C14 Laves phase NbFe2, -4.5% biaxial strain in the (0001) plane, other dimensions held | TPSS (remark: doubtful) | DOS within ~0.4 eV of E_F: 1.111 states/eV per atom | spin polarization near the Fermi level: 7.24 % | max. atomic spin moment m_s: 0.828 μB
Bi2Te2Se, isolated sheet, +0.8% biaxial strain in its plane | SCAN | conduction band minimum below the vacuum level: 4.64 eV
CoNi2Cu2 [#160] | EAM (force field) | elastic stiffness coefficient c44: 61.96 GPa | Poisson's ratio (Voigt–Reuss–Hill average): 0.292 | longitudinal acoustic velocity (polycrystalline average): 5.244 km s⁻¹ | v_t (polycrystal): 2.842 km s⁻¹ | Θ_D (elastic): 420.9 K
Mn4Al11 [#2], +1.2% biaxial strain in the (100) plane | GGA-PBE | length of lattice vector a: 4.998 angstrom | unit-cell parameter b: 5.105 angstrom | c-axis length: 8.874 angstrom | density ρ: 4.003 g/cm^3 | mean nearest-neighbor separation: 2.464 angstrom | shortest bond length from Al to its first coordination sphere: 2.380 angstrom; vs measured: Mn4Al11 (P-1): a = 5.088, b = 8.844, c = 5.056 Å (single crystal, 295 K, single-crystal XRD, on the paper's own axes)
In3P2As [#156] | GFN1-xTB (tight binding) | shear modulus (VRH average): 20.83 GPa | polycrystalline Young's modulus (Hill): 56.23 GPa | elastic stiffness coefficient c11: 94.48 GPa | elastic stiffness coefficient c12: 48.65 GPa | elastic stiffness coefficient c13: 43.36 GPa | elastic stiffness coefficient c33: 101.5 GPa
Sn2GeSi [R3m] | LDA (remark: doubtful: it includes the strain energy of another functional's geometry) | enthalpy of formation: 0.07 eV atom⁻¹
AgS [#15], -2.4% biaxial strain in the (001) plane, other dimensions held | GGA-PBEsol | DOS within ~0.2 eV of E_F: 0.368 states/eV per atom | average v_F: 5.859 10⁵ m/s | E_strain: 10.48 meV per atom | average in-plane stress (tensile positive): -3.799 GPa
6H-ZnSe, +3% uniaxial strain along [1-100], other dimensions held | HSE06+D3(BJ) | calculated minimum direct band gap: 2.358 eV; vs measured: unstrained ZnSe (F-43m): band gap = 2.58 eV (298 K)
Mo3VS5Se3 [#156] | PBE+D3(BJ) | enthalpy of formation: -0.89 eV atom⁻¹
Sn3Pb2Si [#156], on the lattice of Sn3Ge2Si | GGA-PBEsol | mean nearest-neighbor separation: 2.580 angstrom | average Pb-site bond length (4 nearest neighbors): 2.668 angstrom
Mg [#225] | RPBE | elastic stiffness coefficient c44: 20.97 GPa | Poisson's ratio (Voigt–Reuss–Hill average): 0.289 | longitudinal acoustic velocity (polycrystalline average): 5.460 km s⁻¹ | v_t (polycrystal): 2.973 km s⁻¹ | Θ_D (elastic): 342.9 K; vs measured: Mg (P63/mmc): Poisson's ratio = 0.29 (isotropic), longitudinal speed of sound = 5823 m/s (293 K), transverse speed of sound = 3050 m/s, or 3.05 km/s (298 K, annealed), Debye temperature = 326 K (above 30 K)
CuSnO2 [P4/nmm] | vdW-DF-cx | atomic volume: 14.2 Å3/atom
TaVS5 [#6] | LDA | atomic volume: 19.4 Å3/atom
ZrAlB4 [#47], +2% biaxial strain in the (001) plane, other dimensions held | PET-MAD-S 1.6 (machine-learned potential) (remark: without LO-TO splitting) | maximum zone-center phonon frequency (no LO-TO splitting): 867 cm-1
TlCl [#225], +2.25% uniaxial strain along [001] | GGA-PBE | min. optical phonon freq. at Γ (imag. as negative): 43.26 cm-1 | ε_∞ (isotropic average): 3.989; vs measured: unstrained TlCl (Pm-3m): electronic permittivity = 5.1 (table mostly at 300 K)
TaWS4 [#187] | GGA-PBE (remark: doubtful: it includes the strain energy of another functional's geometry) | enthalpy of formation: -0.91 eV atom⁻¹
fcc Pt | AM05 | DOS within ~0.2 eV of E_F: 1.790 states/eV per atom | average v_F: 4.293 10⁵ m/s
TaAg3 [Pm-3m], +1.5% uniaxial strain along [111] | PET-OMat-S (machine-learned potential) | atomic volume: 18.3 Å3/atom
GaAl2N3 [#8], +3.6% biaxial strain in the (001) plane, other dimensions held | GGA-PBE | calculated E_g: 2.58 eV; vs measured: GaAl2N3 (alloy, P63mc): band gap = 4.87 eV (film, optical transmittance and reflectance)
Co2TiAl4 [#8], -1.5% uniaxial strain along [001] | r²SCAN | DOS within ~0.2 eV of E_F: 0.555 states/eV per atom | E_strain: 1.454 meV per atom | uniaxial normal stress (compression negative): -2.292 GPa
WPb2 [#180] | GGA-PBE | density of states at the Fermi level: 0.660 states/eV per atom
NiCuAl2 [#123] | GGA-PBE (remark: without LO-TO splitting) | maximum zone-center phonon frequency (no LO-TO splitting): 346 cm-1
Cs2SnPbCl6 [P4/mmm], +2% biaxial strain in the (001) plane | GW (G0W0 from PBE) | calculated minimum direct band gap: 2.142 eV
MgGeO2 [P4/nmm] | r2SCAN+rVV10 | electron band mass: 0.41 mₑ